First-principles data

## PbSnSTe [No. 25]
mBJ results
remark: doubtful: the gap is so narrow that the bands may be crossed or inverted
calculated smallest direct gap: 0.128 eV

## HgZn2SeTe2 [No. 156]
r2SCAN meta-GGA results
calculated smallest direct gap: 0.186 eV

## cubic strontium titanate, +1.5% strain along [001], no Poisson relaxation
r²SCAN0 results
calculated smallest direct gap: 4.575 eV
experimental value: unstrained SrTiO3 (cubic perovskite, Pm-3m): smallest direct gap 3.75 eV

## cubic BAs [F-43m], +1.12% shear strain between [110] and [001]
GFN1-xTB (tight binding) results
calculated smallest direct gap: 3.349 eV
experimental value: unstrained BAs (zinc blende, F-43m): smallest direct gap 4.12 eV (300 K, spectroscopic ellipsometry)

## silicon tetrabromide (SiBr4) [No. 215]
HSE06@PBE results
calculated smallest direct gap: 4.824 eV

## delafossite copper indium oxide, uniaxial strain ε = -2% along [0001]
HSE06 hybrid DFT results
calculated smallest direct gap: 2.520 eV

## ordered MgS0.5Se0.5 [No. 115], -1% (001) biaxial strain
HSE06 hybrid DFT results
calculated smallest direct gap: 3.834 eV

## Sb2SeTe2, sheet, -0.5% uniaxial strain along a shortest lattice vector
PW91 results
calculated smallest direct gap: 0.872 eV